Calculated properties

Crystal  Space group  System  Functional  Remark  Result  experiment
ordered Ba₀.₅Ca₀.₅N₂  C2  -3% isotropic strain within the (001) plane  WC  -  computed energy band gap 0.00 eV  -
AlIrHfSr  F-43m  -  PET-OMat-S (machine-learned potential)  -  formation enthalpy -0.10 eV atom⁻¹  -
RhNb₂Si₂  P4/mbm  -  WC  doubtful: it includes the strain energy of another functional's geometry  formation enthalpy -0.72 eV atom⁻¹  -
ordered Cd₀.₇₅Hg₀.₂₅Te  R3m  ε_[1-100] = +0.75%, uniaxial  r²SCAN  -  strain-induced change in total energy 0.244 meV/atom; σ (uniaxial, tension positive) 0.298 GPa  -
PdFe₄Ti  F-43m  -  MS1  doubtful  formation enthalpy -0.19 eV atom⁻¹  -
cotunnite-type PbBr2  Pnma  -  DD-RSH-CAM  -  computed min. direct gap 4.599 eV  optical gap = 3.97 eV (8 K, polarized reflectance)
SnInAg₂Sb₂  R3m  ε_[0001] = -0.75%, uniaxial  r²SCAN  -  average transverse strain 0.276 %  -
TlYGeCl₆  P312  -  PBEsol  -  formation enthalpy -1.57 eV atom⁻¹  -
ordered Ba₀.₅Ca₀.₅O  Pmma  -  PBEsol  -  maximum zone-centre vibrational frequency of the computational cell 505.1 cm^-1  -
ordered MgSe₀.₅S₀.₅  P-4m2  1/1 superlattice  WC  -  mean atomic volume 25.0 Å^3/atom  -
ordered AlAs₀.₂₅P₀.₇₅  P3m1  -  GW (G0W0 from PBEsol)  -  computed min. direct gap 2.826 eV  -
AgZrNb  I4mm  -  PET-OMat-S (machine-learned potential)  -  formation enthalpy 0.05 eV atom⁻¹  -
Pd₃V₂Nb  P4/mmm  -  PBEsol  -  bulk resistivity at room temperature 18.3 micro-ohm cm  -
CdHe2HfF6  Fm-3m  on the lattice of CdHe2TiF6  DSH  -  computed energy band gap 13.06 eV  -
Sc2HfGa5  I4mm  -  PET-OMat-S (machine-learned potential)  -  isotropic shear modulus μ (Hill approximation) 24.79 GPa; polycrystalline Young's modulus (Hill) 67.78 GPa; elastic stiffness c11 115.4 GPa; elastic stiffness c12 69.15 GPa; elastic stiffness c13 64.17 GPa; elastic stiffness c33 139.6 GPa  -
Bi₃Ba₂  Immm  -  r²SCAN  -  softest optical mode frequency at q = 0 (negative if unstable) 41.34 cm^-1  -